Simulation summary

* AlF3 in Pm-3m, -3% biaxial strain in the (001) plane: r²SCAN (remark: doubtful) orientationally averaged effective hole mass (harmonic average) 2.198 m0
* M'-O4TaY: MACE-MPA-0 (machine-learned potential) mean atomic volume 13 Å³ per atom; vs expt.: volume 12.22 Å³/atom (diffraction)
* rutile VO2 in P42/mnm: GGA-PBEsol C13 164.8 GPa, C33 435.4 GPa, C44 134.4 GPa, maximum spin magnetic moment on a single atom 1.012 μ_B, Poisson's ratio (Hill) 0.293
* cubic diamond (C), +1% biaxial strain in the (001) plane: PET-MAD-S 1.6 (machine-learned potential) strain-induced change in total energy 3.604 meV atom⁻¹, mean in-plane normal stress in the tension-positive convention 10.32 GPa
* Ge3SSe4Sn2 in Cm: SCAN (remark: doubtful: it includes the strain energy of another functional's geometry) heat of formation -0.2 eV per atom
* NbO4V in I-4m2, at 5 GPa: GGA-PBEsol unit-cell parameter a 3.881 angstrom, lattice parameter c 9.018 angstrom, density 5.082 g/cm3, mean distance to the closest neighbouring atom 1.958 angstrom, average of the 6 shortest interatomic distances from the Nb site 1.973 angstrom
* wurtzite AlN: MACE-MPA-0+D3(BJ) (machine-learned potential) heat of formation -1.6 eV per atom; vs expt.: formation enthalpy -318.6 kJ/mol (hexagonal)
* ZrWMo2N4 in P-3m1: PET-OMat-S (machine-learned potential) isotropic shear modulus μ (Hill approximation) 203.1 GPa, E_Hill 498.8 GPa, C11 498.0 GPa, C12 174.3 GPa, C13 188.4 GPa, C33 680.6 GPa
* Co2GeNi2Si3 in Pm, -1.5% biaxial strain in the (001) plane, other dimensions held: r²SCAN calculated band gap 0.0 eV
* Cd2O7Ta2 in Fd-3m, -3% biaxial strain in the (001) plane: GGA-PBEsol mean in-plane normal stress in the tension-positive convention -9.516 GPa
* Na2LiAs3S6 in P2/m: PET-MAD-S 1.6 (machine-learned potential) (remark: without LO-TO splitting) ω_max(Γ) 444 cm^-1
* Ge3O8Pb in Immm: GGA-PBEsol density 7.229 g/cm3, mean distance to the closest neighbouring atom 1.919 angstrom, unit-cell parameter a 6.044 angstrom, b 6.409 angstrom, lattice parameter c 6.559 angstrom, d_avg (Ge site to first-shell neighbours) 1.914 angstrom
* MoSe4Ta in P-6m2, -0.8% uniaxial strain along [11-20]: r2SCAN+rVV10 calculated band gap 0.0 eV
* MoReS4, 2D sheet, +0.75% biaxial strain in its plane: GGA-PBE mean density of states in a window of roughly ±0.2 eV centred on EF 0.583 states/eV per atom, strain-induced change in total energy 0.970 meV atom⁻¹, mean normal membrane stress (tension positive) 0.581 N/m
* ordered Sc0.6Ga0.4N in R-3m: GGA-PBEsol calculated band gap 0.8 eV
* EuGe4Ir6 in P-6m2: PBE+U magnetic moment 0.6 μ_B/atom
* gamma-GaSe in R3m, +0.75% biaxial strain in the (0001) plane: MACE-MPA-0+D3(BJ) (machine-learned potential) minimum optical phonon frequency ω_min at the Γ point (imaginary modes negative) 57.57 cm^-1
* B3Fe4O10Sb in Cm: PBE+U magnetic moment 0.0 μ_B/atom
* AlO6Sr2Ta in P4/mmm, +1.5% biaxial strain in the (001) plane: SevenNet-l3i5 (machine-learned potential) strain-induced change in total energy 5.892 meV atom⁻¹, mean in-plane normal stress in the tension-positive convention 4.990 GPa
* KLaO6Ru2 in P4/mmm, +2.4% uniaxial strain along [001], other dimensions held: GGA-PBE calculated band gap 0.0 eV
* O6SnSr2Zr in I4/m: LDA+U (remark: doubtful) orientationally averaged effective hole mass (harmonic average) 2.598 m0
* CrN in P-6m2, on the lattice of MoN: GGA-PBEsol magnetic moment 0.1 μ_B/atom
* half-Heusler CdCuSb: PET-OMat-S (machine-learned potential) heat of formation 0.0 eV per atom
* C3Si5 in Cm, -2.4% biaxial strain in the (001) plane, other dimensions held: r²SCAN mean density of states in a window of roughly ±0.2 eV centred on EF 0.108 states/eV per atom, mean in-plane normal stress in the tension-positive convention -9.267 GPa